First-principles data

tetragonal chromium tantalate (110) [No. 109], 9.3 Å slab / r2SCAN / surface energy 1.44 J/m2
ZrHf₃Se₆S₂, free-standing 2D crystal / PBE0@PBE / electron affinity 4.40 eV
trigonal MoWSe₃Te [No. 156], V(Se) (q = 0) (site 1 of 3), 24-site supercell / rev-vdW-DF2 / calculated gap between filled and empty levels 0.017 eV
AlIn2GaP4 [Pm] / PBEsol / bulk modulus 76 GPa
monoclinic ZrHf₂STe₃Se₂ [No. 8] / PET-OMat-S (machine-learned potential) (remark: doubtful: it includes the strain energy of another functional's geometry) / formation energy -1.12 eV/atom
hexagonal boron nitride [No. 187], free-standing 2D crystal, 3L / r2SCAN / calculated band gap 5.02 eV; vs measured: BN (P-6m2): optical gap 6.15 eV (nanostructure, 1 layer, 4 K, deep-UV reflectance contrast)
Nb2O5 [Pbam], N substituting for O (site 3 of 3), 1 in 20 / PBE / net spin moment of the cell 1 μB / largest spin moment on one atom 0.622 μB
RuGe [Pm-3m], (110) surface, 12.9 Å film / HSE06 / calculated band gap 0.00 eV; vs measured: bulk RuGe (B20 cubic, P213): band gap 0.15 eV (ceramic, electrical resistivity)
trigonal Hg₂CdS₃ (112̄0) [No. 156], 6.2 Å slab / LDA / electron affinity 4.65 eV
Sn3SiO8 [R-3], Bi substituting for Sn, 1 in 6 / PBEsol / lattice constant a 6.937 Å / lattice constant c 8.933 Å / mean distance from the doped site to its 6 nearest neighbours 2.240 Å / change in volume per atom 3.439 %
Al2AsSb [R3m], neutral As-on-Sb antisite, 28-atom cell / r2SCAN / mean outward shift of the defect site's first shell of neighbours -0.144 Å / largest shift of a host atom 0.147 Å
trigonal NiTeSe [No. 156], Fe(Ni), 1-in-9 replacement / MACE-MPA-0 (machine-learned potential) (remark: doubtful: it includes the strain energy of another functional's geometry) / substitution energy 0.32 eV
ZrMoS4 [Pmmn] / PBE+D3(BJ) / formation energy -1.13 eV/atom
orthorhombic aluminum oxychloride [No. 59], free-standing 2D crystal, 1 ML / optB86b-vdW / electron affinity 2.00 eV
hexagonal InNbScC [No. 187], V(In) (q = 0) (next to 6 In and 6 Sc), 32-site supercell / PBEsol / mean outward shift of the defect site's first shell of neighbours 0.007 Å / largest shift of a host atom 0.035 Å
tetragonal ordered Si₀.₅Ge₀.₅ (100) [No. 119], hydrogen-terminated film, 3.9 Å thick / PBEsol / calculated smallest direct gap 1.919 eV